Computed values

Task: estimate the MACE-MPA-0 (machine-learned potential) result for LiIO3 (space group P63) (-1% uniaxial strain along [0001]).
Answer: volume 14 Å³/atom
In experiments on unstrained LiIO3 (P63), the volume is 13.44 Å³/atom (diffraction).

Q: What does r2SCAN+D3(BJ) give for AgSb2F12 (space group P-1, #2) ((001) in-plane biaxial strain of +0.8%)?
A: The volume is 14 Å³/atom.
Experiment gives unstrained AgSb2F12 (P-1) a volume of 14.65 Å³/atom (diffraction).

Q: What does PBEsol give for Rb3ErV2O8 (space group P-3m1, #164) ((11-20) in-plane biaxial strain of +2.4%) (remark: not the ground state)?
A: The volume is 18 Å³/atom.

Task: estimate the PBEsol result for TaFeGa5 (space group P4/mmm, #123) ((001) in-plane biaxial strain of -2.25%).
Answer: volume 15 Å³/atom

Task: estimate the HSE06 result for PbZnS2O8 (space group P-3).
Answer: volume 13 Å³/atom

Q: What does PBEsol give for Zr6GeSi (space group P-6m2)?
A: The volume is 19 Å³/atom.

Task: estimate the r2SCAN+rVV10 result for W5TiNi2 (space group P-4m2, #115).
Answer: volume 14 Å³/atom

Task: estimate the PBEsol result for Sc4CoGa3 (space group Pmm2, #25).
Answer: volume 18 Å³/atom

Task: estimate the PET-OMAD-S (machine-learned potential) result for Ga5Al3N4As4 (space group R3m, #160).
Answer: volume 16 Å³/atom

Task: estimate the PBEsol+D3(BJ) result for C6H6N2OS2 (space group P21).
Answer: volume 11 Å³/atom
Experimentally, C6H6N2OS2 (P21) has a volume of 11.79 Å³/atom (203 K, diffraction).

Q: What does rev-vdW-DF2 give for HfS3 (space group Cmcm, #63) ((010) in-plane biaxial strain of +2%)?
A: The volume is 21 Å³/atom.

Task: estimate the HSE06 result for Li2MgTiS4 (space group I-4).
Answer: volume 21 Å³/atom

Q: What does r2SCAN give for CaAuGa6 (space group P4/mmm, #123) (pressure: 20 GPa)?
A: The volume is 16 Å³/atom.

Q: What does r2SCAN+rVV10 give for Rh3GaC (space group Pm-3m, #221)?
A: The volume is 13 Å³/atom.

Q: What does HSE06 give for LiCdInTe2Se (space group P1, #1) (ordered P1 structure with 56% unlike-atom pairs)?
A: The volume is 31 Å³/atom.

Q: What does r2SCAN+D3(BJ) give for C28H14I2N4 (space group P-1, #2)?
A: The volume is 11 Å³/atom.

Task: estimate the r2SCAN result for ScAu6Zn (space group P4/mmm, #123).
Answer: volume 17 Å³/atom

Q: What does r2SCAN give for Pb2MnZnO2SeS (space group P3m1, #156)?
A: The volume is 21 Å³/atom.

Q: What does r2SCAN give for TaCo2 (space group Fd-3m, #227) (remark: doubtful)?
A: The volume is 13 Å³/atom.
As measured, it has a volume of 12.59 Å³/atom (diffraction).

Task: estimate the PBEsol result for Ta2Ni3 (space group P4/nmm, #129).
Answer: volume 13 Å³/atom

Q: What does PET-MAD-S 1.6 (machine-learned potential) give for Sn3Ge6Si5 (space group R3m, #160)?
A: The volume is 24 Å³/atom.

Task: estimate the PBEsol result for WMn4Al (space group F-43m, #216).
Answer: volume 12 Å³/atom

Q: What does PET-MAD-S 1.6 (machine-learned potential) give for In4AlP3Sb2 (space group Imm2, #44)?
A: The volume is 28 Å³/atom.

Task: estimate the PBEsol result for K6Fe2O5 (space group Cm) (+1.6% uniaxial strain along [001]).
Answer: volume 20 Å³/atom